Calculated properties

Ra2ZnBi2 [Ibam] was studied in GGA-PBEsol, where its Θ<sub>D</sub> (elastic) equals 133.5 K. tetragonal Pd<sub>4</sub>CuNiIn<sub>6</sub> [I4/mmm, #139] was studied in MACE-MPA-0 (machine-learned potential), where its polycrystalline transverse sound velocity equals 1.522 km s⁻¹ and its Θ<sub>D</sub> (elastic) equals 198.0 K. An As<sub>Ag</sub> center in tetragonal AgAlTe<sub>2</sub> (silver aluminum telluride) [I-42d, #122] (sublattice concentration 1/8) was studied in GGA-PBEsol, where its substitutional energy equals 1.79 eV. Within r2SCAN+D3(BJ)-ATM, the (0001) surface of MgCu2Zn4 [R-3m] (18.5 Å film) is found to have an E<sub>vac</sub> − E<sub>F</sub> of 3.85 eV. An Ag<sub>Cu</sub> center (site 2 of 2) in monoclinic Cu<sub>3</sub>V<sub>2</sub>O<sub>8</sub> (copper(II) orthovanadate) [P2<sub>1</sub>/c, #14] (sublattice concentration 1/6) was studied in BLYP (remark: not the ground state; doubtful: the moment doesn't fit the electron count, so bands are partly filled on this k-mesh), where its calculated width of the largest electronic gap close to E<sub>F</sub> equals 1.355 eV and its calculated E<sub>LUMO</sub> − E<sub>HOMO</sub> equals 0.000 eV. As measured, undoped Cu3V2O8 (P-1) has a band gap of 2.18 eV (powder, diffuse reflectance). Within r²SCAN, a neutral V<sub>O</sub> center in tetragonal Sr<sub>2</sub>CuO<sub>2</sub>ClI [I4mm, #107] (35-atom host supercell, chemical potentials taken from the elemental phases) is found to have an E<sub>f</sub> of 2.88 eV. Within GGA-PBEsol, the (100) face of tetragonal Ti<sub>5</sub>ZnGa<sub>2</sub> [I4/mmm, #139] (7.9 Å thick) is found to have an E<sub>surf</sub> of 1.89 J/m2. La3BiIn4O12 [Pm] was studied in LAK (remark: doubtful: it includes the strain energy of another functional's geometry), where its heat of formation equals -2.61 eV/atom. A Cr<sub>Al</sub> center (next to 3 C) in rhombohedral Al<sub>6</sub>C<sub>3</sub>N<sub>2</sub> [R-3m, #166] (sublattice concentration 1/18) was studied in HSE06 (remark: doubtful: the moment doesn't fit the electron count, so bands are partly filled on this k-mesh), where its calculated width of the largest electronic gap close to E<sub>F</sub> equals 1.323 eV, its calculated E<sub>LUMO</sub> − E<sub>HOMO</sub> equals 0.000 eV, its M<sub>tot</sub> per cell equals 1.5 μB and its maximum local spin moment equals 1.987 μB. Within r2SCAN+SOC, a neutral Ga<sub>Pd</sub> center in tetragonal BaPdGa<sub>6</sub> [P4/mmm, #123] (32-atom host supercell, chemical potentials taken from the elemental phases) is found to have an E<sub>f</sub> of 1.22 eV. A Ti<sub>Ca</sub> center in tetragonal Ca<sub>2</sub>MgAg<sub>4</sub>Al<sub>3</sub> [P-4m2, #115] (25% Ti-doped) was studied in r²SCAN, where its density of states N(E) averaged over approximately E<sub>F</sub> ± 0.4 eV equals 0.447 states/eV per atom. The (001) face of tetragonal MoNi<sub>2</sub> [I4/mmm, #139] (21.5 Å thick) was studied in r²SCAN, where its E<sub>surf</sub> equals 2.37 J/m2. orthorhombic ZnIn<sub>11</sub>As<sub>10</sub>Sb<sub>2</sub> [Fmm2, #42] was studied in GGA-PBEsol (remark: doubtful), where its maximum local spin moment equals 0.043 μB. monoclinic Mg<sub>4</sub>In<sub>4</sub>Ga [Cm, #8] was studied in r²SCAN, where its density of states N(E) averaged over approximately E<sub>F</sub> ± 0.4 eV equals 0.384 states/eV per atom. An Y<sub>Sc</sub> center in B1 scandium nitride (sublattice concentration 1/27) was studied in GGA-PBEsol, where its substitutional energy equals 1.01 eV. Within r²SCAN, a neutral V<sub>Te</sub> center in tetragonal CrPd<sub>5</sub>Te [P4/mmm, #123] (28-site supercell) (remark: not the ground state) is found to have an average outward displacement of the defect's nearest neighbors of -0.051 Å and a max. displacement of host atoms of 0.051 Å. The (11-20) face of trigonal YTlGeBr<sub>6</sub> [P312, #149] (14.4 Å thick) was studied in LDA, where its E<sub>vac</sub> − E<sub>VBM</sub> equals 6.84 eV. Within HSE06, a neutral Sc vacancy in ScZrP2 [R-3m] (52-atom cell) is found to have a density of states N(E) averaged over approximately E<sub>F</sub> ± 0.4 eV of 0.263 states/eV per atom. monoclinic TiRuO<sub>3</sub> [P2<sub>1</sub>/m, #11] was studied in GGA-PBEsol (remark: doubtful), where its average electron effective mass equals 1.40 m0. Within DD-RSH-CAM, MgZn2S2Se [Cm] is found to have a calculated width of the largest electronic gap close to E<sub>F</sub> of 3.918 eV and a calculated E<sub>LUMO</sub> − E<sub>HOMO</sub> of 3.918 eV. cubic MnRhCoGe [F-43m, #216] was studied in GGA-PBEsol, where its a equals 5.847 Å. In experiments on it, a = 5.89 Å (LiMgPdSn-type (Y-type) cubic Heusler, 300 K, powder XRD). A B<sub>Ge</sub> center in cubic Ni<sub>2</sub>GeO<sub>4</sub> (nickel germanate) [Fd-3m, #227] (sublattice concentration 1/4) was studied in r²SCAN, where its substitutional energy equals 0.79 eV. The (110) face of tetragonal TiIrCoAl [P4mm, #99] (8.5 Å thick) was studied in r²SCAN, where its mean nearest-neighbour (NN) spacing equals 2.479 Å, its film thickness (nucleus to nucleus) equals 6.642 Å and its closest atom–atom distance equals 2.332 Å. Within LAK, trigonal HfZr<sub>2</sub>SiC<sub>4</sub> [P3m1, #156] (remark: doubtful: it includes the strain energy of another functional's geometry) is found to have a heat of formation of -0.23 eV/atom.